K2S2O6 (P321): theory against experiment

Density. Calculations give 2.28 g/cm³ with r²SCAN and 2.39 g/cm³ with r2SCAN+rVV10. In the lab it is 2.27 g/cm³ (hexagonal) and 2.276 g/cm³ (trigonal).

Volume. Calculations give 17.36 Å³/atom with r²SCAN and 16.58 Å³/atom with r2SCAN+rVV10. In the lab it is 17.40 Å³/atom (diffraction).

Formation energy. Calculations give -1.776 eV/atom with r²SCAN and -1.812 eV/atom with r2SCAN+rVV10. Experiment gives -413.6 kcal/mol, or -1.794 eV/atom (formation enthalpy, trigonal), -418.62 kcal/mol, or -1.8153 eV/atom (formation enthalpy, 298 K) and -1736.7 kJ/mol, or -1.8 eV/atom (formation enthalpy, K1_1 type, 298 K).